Computed values

[WC] Ag2 Ba1 S2 (I4/mmm, no. 139): volume = 21.7 Å³/atom; vs measured: Ag2 Ba1 S2 (P-3m1): volume = 23.97 Å³/atom (diffraction)